lanthanum scandate (P3m1) | SevenNet-l3i5+D3(BJ) (machine-learned potential) | min. optical phonon freq. at Γ (imag. as negative) 123.9 1/cm
AlPN2 (C2/m) | LDA | electron effective mass m* 0.57 m_0
NiPt (P-6m2), uniaxially strained by +3.6% along [0001] | LDA (remark: doubtful) | E_strained − E_unstrained 13.94 meV per atom
NiZnInSb (P3m1) | LDA | mean density of states in a window of roughly ±0.2 eV centred on EF 0.402 states/eV per atom | ⟨vF⟩ 7.632 10⁵ m/s
Ta2NbN3 (Imm2), under biaxial strain of +2.4% in the (001) plane | r2SCAN | average volume per atom 12 Å^3/atom
ZrTi (Pm-3m), at 10 GPa | rSCAN | average volume per atom 18 Å^3/atom
monoclinic CDP (P2_1/m), under biaxial strain of +0.75% in the (001) plane | PET-MAD-S 1.6 (machine-learned potential) | average volume per atom 15 Å^3/atom [expt.: unstrained CsH2PO4 (P21/m): volume 14.67 Å³/atom (diffraction)]
VTaO4 (I-4m2) | PBEsol | average volume per atom 12 Å^3/atom
In4P3As (Amm2), uniaxially strained by -1% along [001] | PBEsol | distance from arsenic to the furthest atom in its first coordination sphere 2.609 Å | average strain perpendicular to the loading direction 0.359 %
Sn (P4/nmm), -1% uniaxial strain along [001] | PBEsol | average volume per atom 27 Å^3/atom [expt.: unstrained Sn (I41/amd): volume 27.06 Å³/atom (298 K, diffraction)]
Fe3Co3Ga2C (P4mm) | rSCAN | magnetization M 1.2 Bohr magnetons per atom
Ta2AsP (Imm2), uniaxially strained by +0.75% along [100] | PBE (remark: doubtful) | mean density of states in a window of roughly ±0.2 eV centred on EF 0.138 states/eV per atom